DFT results

PbCdSeTe (space group P2/m) | PET-OMat-S (machine-learned potential) | formation energy -0.41 eV/atom
TiPdSi (space group No. 186) | TPSS (remark: doubtful: it includes the strain energy of another functional's geometry) | energy relative to the Pnma structure 141.7 meV/atom
C18H4F4N4S4 (space group P-1), at 3 GPa | rVV10 | calculated band gap 0.89 eV
MgZr4N5 (space group No. 71), under biaxial strain of -1.5% in the (001) plane | BEEF-vdW | volume 11.7 Å³/atom
CsTaCl6 (space group C2/m) | hybrid DFT (HSE06) | calculated smallest direct gap 4.135 eV
Ti2MoRh (space group No. 123), ordered, space group P4/mmm, 33% unlike pairs | DFT (r2SCAN) | density 8.041 g/cm³ | mean distance to the nearest neighbour 2.699 Å
half-Heusler TiPtGe, biaxially strained by +2.4% in the (110) plane, cell otherwise fixed | MS2 | hole mass (harmonic mean over directions) 0.636 m_e | energy relative to the unstrained cell 22.67 meV/atom | mean in-plane stress, positive in tension 8.222 GPa
C4H12I4N2 (space group No. 2), under an applied pressure of 6 GPa | hybrid DFT (HSE06) | lattice constant a 6.109 Å | lattice constant b 6.925 Å | lattice constant c 7.655 Å | density 3.867 g/cm³ | mean distance to the nearest neighbour 1.352 Å | shortest distance from C to its first shell of neighbours 1.082 Å [measured: C4H12I4N2 (P-1): a = 6.519, b = 7.495, c = 8.131 Å (single crystal, 295 K, single-crystal X-ray diffraction, on the paper's own axes)]
Cs4CdSc2Cl12 (space group No. 166) | hybrid DFT (HSE06) | volume 30.8 Å³/atom
TaNb2MoW12 (space group No. 69), under an applied pressure of 8 GPa | PET-MAD-S 1.6 (machine-learned potential) | volume 15.7 Å³/atom
Ba3Zn2Ge2 (space group No. 71) | DFT (LDA) | formation energy -0.49 eV/atom
V4O5 (space group No. 87) | PBEsol+DMFT | calculated band gap 0.00 eV